| Formula | Space group | System | Functional | Remark | Result | measured |
|---|---|---|---|---|---|---|
| PuGe3 | No. 221 | - | r2SCAN meta-GGA | not the ground state | magnetic moment 1.3 μB per atom | - |
| A15 Cr3Si | - | - | r2SCAN meta-GGA | - | electronic DOS in a window of about ±0.2 eV centered on the Fermi energy 0.650 states/eV per atom | - |
| L10 CoPt | P4/mmm | +1% uniaxial strain along [001] | optB88-vdW | - | electronic DOS in a window of about ±0.2 eV centered on the Fermi energy 1.128 states/eV per atom; mean Fermi speed 3.707 10⁵ m/s; spin polarization P close to the Fermi level -64.86 %; maximum atom-resolved spin moment 1.822 μ_B; E_strain 0.696 meV per atom; uniaxial normal stress (compression negative) 2.068 GPa | CoPt (P4/mmm): ordered moment = 1.7 μB (for Co, on a powder) |
| CuMn2InS4 | No. 121 | - | HSE06 hybrid DFT | - | formation energy from the elements -0.9 eV per atom | - |
| ZnHgV2O7 | No. 5 | ordered C2 structure with 100% unlike-atom pairs | DFT (PBEsol) | - | median photon energy hν for optical transitions 5.386 eV | - |
| Ag3TeO3F3 | No. 146 | - | PBEsol+D3(BJ) | doubtful: it includes the strain energy of another functional's geometry | formation energy from the elements -0.9 eV per atom | - |
| Sr6ZnAl | Cmmm | - | optB86b-vdW | - | electronic DOS in a window of about ±0.2 eV centered on the Fermi energy 0.863 states/eV per atom | - |
| BaCo2Si | No. 194 | - | HSE12 | - | magnetic moment 0.9 μB per atom | - |
| Ti2NbWCo4Al4 | Cm | - | vdW-DF-C09 | - | calculated band gap 0.0 eV | - |
| Ba2MnNbO6 | No. 225 | - | PET-OMat-S (machine-learned potential) | not the ground state | average volume per atom 14 Å^3/atom | - |
| Al2TaNbO8 | P-1 | - | HSE06 hybrid DFT | - | calculated direct band gap 4.878 eV | - |
| TiSeTe | No. 11 | - | HSE06+D3(BJ) | - | electronic DOS in a window of about ±0.2 eV centered on the Fermi energy 0.156 states/eV per atom | - |
| MoIr3Si5 | No. 156 | - | mBEEF | - | calculated band gap 0.0 eV | - |
| Lu2TiNbO7 | Cmcm | - | MACE-MPA-0 (machine-learned potential) | - | formation energy from the elements -3.1 eV per atom | - |
| Al2SSeTe | No. 8 | - | HSE06 hybrid DFT | - | formation energy from the elements -0.9 eV per atom | - |
| NaYPo2 | No. 166 | - | DFT (PBEsol) | - | density 6.685 g/cc; average nearest-neighbour interatomic distance 3.175 Å; lattice parameter along the a axis 4.457 Å; c 22.95 Å; average of the 6 shortest interatomic distances from the Na site 3.273 Å | - |
| C4H12Br4FeAs | No. 216 | under 2 GPa | rVV10 | - | average volume per atom 13 Å^3/atom | - |
| Fe5Co2 | C2/m | +3% uniaxial strain along [010] | mBEEF | - | magnetic moment 2.4 μB per atom | - |
| KGaPbS4 | No. 82 | - | r2SCAN meta-GGA | - | average volume per atom 30 Å^3/atom | - |
| Mg2HgZn2S5 | I-4m2 | - | PET-OMat-S+D3(BJ) (machine-learned potential) | - | bulk modulus 65 GPa | - |
| TaSn | No. 139 | - | r2SCAN meta-GGA | - | density 11.08 g/cc; average nearest-neighbour interatomic distance 2.863 Å; lattice parameter along the a axis 3.449 Å; c 15.11 Å; average of the 13 shortest interatomic distances from the Ta site 3.065 Å | - |
| Sc4ZnC2Pb | No. 187 | - | r2SCAN-L | - | formation energy from the elements -0.6 eV per atom | - |
| MnCoB2 | No. 26 | - | AM05 | doubtful: the average over energy may be far from the value at the Fermi level itself, and can even change the other way | electronic DOS in a window of about ±0.2 eV centered on the Fermi energy 0.650 states/eV per atom | - |
| ordered Hf0.5Zr0.25Ti0.25O2 | No. 111 | (001)-plane biaxial strain: +0.5% | DFT (PBEsol) | - | lattice parameter along the a axis 5.051 Å; c 5.018 Å; density 8.095 g/cc; average nearest-neighbour interatomic distance 1.994 Å; minimum first-shell distance around Zr 2.091 Å; distance from zirconium to the furthest atom in its first coordination sphere 2.327 Å | - |
| SrLaAgSe3 | C2/m | - | DFT (PBEsol) | - | formation energy from the elements -1.5 eV per atom | - |
| TaNbRu3 | Cmcm | - | r2SCAN meta-GGA | - | lattice parameter along the a axis 4.490 Å; b 15.53 Å; c 4.492 Å; density 12.24 g/cc; average nearest-neighbour interatomic distance 2.621 Å | - |
| Ca2ScIn3O8 | No. 8 | - | HSE06 hybrid DFT | - | average volume per atom 12 Å^3/atom | - |
| NiAg2Cu2Al5 | No. 8 | - | r2SCAN meta-GGA | - | density 5.970 g/cc; average nearest-neighbour interatomic distance 2.487 Å; lattice parameter along the a axis 12.40 Å; b 4.123 Å; c 7.045 Å; lattice parameter β (conventional cell) 124.0 degrees | - |
| CaInBr3 | No. 62 | - | DFT-LDA | - | softest optical mode frequency at q = 0 (negative if unstable) 21.72 cm⁻¹ | - |
| ordered Cs0.5Na0.5Te0.5Se0.5 | No. 156 | - | PBEsol+D3(BJ) | doubtful: it includes the strain energy of another functional's geometry | formation energy from the elements -0.8 eV per atom | - |
| Rb2PbSe2O8 | No. 166 | - | SevenNet-l3i5 (machine-learned potential) | - | Voigt–Reuss–Hill shear modulus 13.33 GPa; Young's modulus (Voigt–Reuss–Hill average) 35.21 GPa; C11 53.31 GPa; C12 31.65 GPa; C13 18.54 GPa; C33 52.88 GPa | - |
| W3Ti2Si2C7 | No. 160 | uniaxial [0001] strain of +2% | r2SCAN meta-GGA | - | average volume per atom 12 Å^3/atom | - |